Computed values

Crystal & Space group & System & Functional & Volume [Å³ per atom] & experimental value \\
\hline
BaSiP2O8 & C2/m & - & HSE06 & 13 & - \\
C10H12N2Se4 & P-1 & - & rVV10 & 12 & - \\
Ta2SnS6 & C2/m & - & rVV10 & 24 & - \\
Co5Ni & Cmmm & +1.6% axial strain in the [100] direction & EAM (force field) & 11 & - \\
delafossite CuGaO2 & R-3m & +1.5% axial strain in the [11-20] direction & HSE06 & 11 & unstrained CuGaO2 (R-3m): volume = 11.32 Å³/atom (diffraction) \\
RbKLiAs & P2_1/m & - & HSE06 & 32 & - \\
Ti4GaAlN2 & P-6m2 & - & OFR2 & 13 & - \\
AgCu2In5 & Cm & biaxially strained by -0.8% in the (001) plane & PBEsol & 20 & - \\